Calculated properties

| Compound | Symmetry | lab value | Method | Average volume per atom [Å³ per atom] |
|---|---|---|---|---|
| NaGaIn2Cl6 (sodium gallium indium chloride) | No. 148 | - | GGA-PBEsol | 25 |
| YGa4ScN6 (yttrium gallium scandium nitride) | No. 156 | - | GGA-PBEsol | 13 |
| ScZn3GaSe6 (scandium zinc gallium selenide) | No. 160 | - | PBE0 | 24 |
| Ti2CS | R3m | Ti2CS (P63/mmc): volume = 12.49 Å³/atom (diffraction) | OFR2 | 12 |